First-principles data

Crystal, Space group, Functional, Calculated band gap [eV], measured
gadolinium oxyselenide (Gd2O2Se), P-3m1, HSE, 3.17, "optical gap = 3.6 eV (roughly, at an unstated temperature, on a powder)"
zinc hexafluorogermanate (ZnGeF6), Pnn2, HSE, 7.49, -
KWF7, Fmm2, HSE, 5.42, -
RbAgGe2S5, P2221, HSE, 2.83, -
Cs2Ta2VO8, P4bm, r²SCAN+U, 1.96, -
Sr3Sc2O5Br2, I4/mmm, HSE, 5.80, -
rhombohedral silver bismuth selenide, R-3m, HSE, 0.71, AgBiSe2 (P-3m1): band gap = 0.6 eV (at an unstated temperature)
chalcopyrite MgSiN2, I-42d, HSE, 4.75, "MgSiN2 (wurtzite-type superstructure, orthorhombic, Pna21): band gap = 5.6 eV (powder, X-ray absorption and emission spectroscopy)"